{"formula": "Cs2VCl3Br3", "sg": "R3m", "case": "at 3 GPa", "xc": "DFT-HSE06", "magnetic moment [Bohr magnetons per atom]": 0.11}
{"formula": "BiNiO3", "sg": "R3c", "case": "+1.6% biaxial strain in the (0001) plane", "xc": "DFT-PBEsol", "average DOS within approximately ±0.2 eV of the Fermi level [states/eV per atom]": 0.499, "total energy per atom referenced to zero strain [meV/atom]": 4.913, "mean in-plane stress σ∥ (positive = tensile) [GPa]": 4.585}
{"formula": "YScGa6N8", "sg": "C2/m", "xc": "DFT-r2SCAN", "remark": "doubtful: the gap is so narrow that the bands may be inverted", "electron effective mass [m₀]": 0.19}
{"formula": "monoclinic VNbTa2O10", "sg": "Pm", "case": "+2% biaxial strain in the (100) plane, other dimensions held", "xc": "DFT-r2SCAN", "remark": "doubtful", "hole effective mass mh* harmonically averaged over directions [m₀]": 2.731}
{"formula": "D022 tantalum trialuminide", "xc": "optB88-vdW", "average DOS within approximately ±0.2 eV of the Fermi level [states/eV per atom]": 0.156, "average vF [10⁵ m/s]": 3.408}
{"formula": "rock-salt silver bromide", "experiment": "volume = 24.07 Å³/atom (diffraction)", "xc": "GFN1-xTB (tight binding)", "cell volume per atom [Å³ per atom]": 25.1}
{"formula": "Al4TeSe2S", "sg": "P3m1", "case": "-1.6% uniaxial strain along [1-100]", "xc": "DFT (LDA)", "computed smallest direct gap [eV]": 1.078}
{"formula": "monoclinic ordered MgGe0.5Si0.5O3", "sg": "Cc", "case": "+2.4% biaxial strain in the (010) plane", "xc": "HSE06@PBE", "computed smallest direct gap [eV]": 5.314}
{"formula": "hexagonal MoZrNb2Ta2N6", "sg": "P-6", "xc": "DFT-r2SCAN", "cell volume per atom [Å³ per atom]": 11.6}
{"formula": "CdHgSeTe", "sg": "P3m1", "xc": "MACE-MPA-0 (machine-learned potential)", "bulk modulus K [GPa]": 37}
{"formula": "orthorhombic SiZrO4", "sg": "Cmmm", "xc": "DFT-PBEsol", "lowest q = 0 optical phonon frequency ν_opt (minus sign if imaginary) [cm-1]": 118.0}
{"formula": "titanium dioxide(B)", "experiment": "TiO2 (anatase, I41/amd): electron mass = 1 m_e (smallest effective mass, slightly oxygen-deficient)", "xc": "DFT-PBE", "electron effective mass [m₀]": 1.95}
{"formula": "orthorhombic GaIn3NAs3", "sg": "Pmm2", "xc": "DFT-PBEsol", "cell volume per atom [Å³ per atom]": 23.1}
{"formula": "monoclinic NiCoGeSi", "sg": "P21", "case": "-2% biaxial strain in the (001) plane", "xc": "revPBE", "average DOS within approximately ±0.2 eV of the Fermi level [states/eV per atom]": 0.432}
{"formula": "Ga2BC2", "sg": "I4/mmm", "xc": "DFT-PBEsol", "cell volume per atom [Å³ per atom]": 10.9}
{"formula": "zincite (zinc oxide)", "case": "+1.6% uniaxial strain along [1-100]", "experiment": "unstrained ZnO (hexagonal (6mm), P63mc): density = 5.68 g/cm³ (single crystal); unstrained ZnO (wurtzite, P63mc): a = 3.25 Å (bulk)", "xc": "DFT-PBE", "lattice constant a [Å]": 3.313, "unit cell dimension c [Å]": 5.271, "density [g/cm^3]": 5.456, "nearest-neighbor distance averaged over all atoms [Å]": 2.002, "shortest Zn nearest-neighbour distance [Å]": 2.002, "longest Zn–X distance (X = first-shell neighbor) [Å]": 2.009}